## hollandite titanium(IV) oxide
r²SCANh results
calculated band gap: 3.9 eV
experimental value: TiO2 (phase not stated): band gap = 3.0 eV (298 K)

## ABW-type CsFeSiO₄
r²SCAN+U results
calculated band gap: 3.4 eV

## orthorhombic NaLaTcO₄ in Aem2
r²SCAN results
calculated band gap: 1.6 eV

## monoclinic BaSrHg₂O₄ in C2/m
HSE06 results
calculated band gap: 4.0 eV

## tetragonal Ra₂FeTaO₆ in P4/mmm
r²SCAN+U results
calculated band gap: 1.1 eV

## orthorhombic Ac₂NCl₃ in Ibam
r²SCAN+rVV10 results
calculated band gap: 3.5 eV

## (SF3)(SOF2)(SO3F) in P1
r²SCAN results
calculated band gap: 4.2 eV

## rhombohedral HfVF₆ in R3̄
r²SCAN+U results
calculated band gap: 3.2 eV

## Pb2AlSbO6 in Fm-3m
r²SCANh results
calculated band gap: 3.5 eV

## monoclinic scandium oxide fluoride
HSE06 results
calculated band gap: 6.4 eV

## orthorhombic KB₃H₈ (potassium octahydridotriborate) in Cmcm
GW (G₀W₀@r²SCAN) results
calculated band gap: 9.0 eV

## orthorhombic Pb₂AuBr₃F₂ in Cmcm
HSE06 results
calculated band gap: 2.1 eV

## tetragonal Gd₂MgAl₂ in P4/mbm
r²SCAN results
calculated band gap: 0.0 eV

## orthorhombic PbCrO₃ in Imma
r²SCAN+rVV10 results
calculated band gap: 0.0 eV

## monoclinic Sb₂SeS₂ in P2₁
HSE06 results
calculated band gap: 1.6 eV
experimental value: Sb2SeS2 (alloy, Pnma): band gap = 1.42 eV (film, optical transmission)

## CsRbS3 in Cmc21
HSE06 results
calculated band gap: 2.5 eV